First-principles data

As measured, C4H12F4O2S2Sn2 (P-1) has a = 5.672, b = 7.76, c = 7.88 Å (single crystal, 100 K, single-crystal X-ray diffraction, on the paper's own axes). With r2SCAN+D3(BJ), we obtain for triclinic C4H12F4O2S2Sn2 (space group P-1, no. 2) (external pressure of 3 GPa) a lattice constant a of 5.253 Å, a lattice constant b of 7.386 Å, a lattice constant c of 7.392 Å, a density of 3.035 g/cm³, a mean distance to the nearest neighbour of 1.381 Å and a shortest distance from S to its first shell of neighbours of 1.536 Å. With r2SCAN+D3(BJ), we obtain for hexagonal BrGeP (space group P63mc, no. 186) a lattice constant a of 3.615 Å, a lattice constant c of 12.31 Å, a density of 4.375 g/cm³, a mean distance to the nearest neighbour of 2.515 Å, a shortest distance from P to its first shell of neighbours of 2.340 Å and a longest distance from P to its first shell of neighbours of 2.340 Å. Calculations on orthorhombic CoGdPbSi2 (space group Aem2, no. 39) (external pressure of 7.5 GPa) with DFT-PBEsol yield a lattice constant a of 6.112 Å, a lattice constant b of 5.976 Å, a lattice constant c of 9.501 Å, a density of 9.180 g/cm³, a mean distance to the nearest neighbour of 2.365 Å and a shortest distance from Gd to its first shell of neighbours of 2.853 Å. With rev-vdW-DF2, we obtain for Li2HfBr6 (space group P-31m) a lattice constant a of 6.642 Å, a lattice constant c of 6.244 Å, a density of 4.677 g/cm³ and a mean distance to the nearest neighbour of 2.641 Å.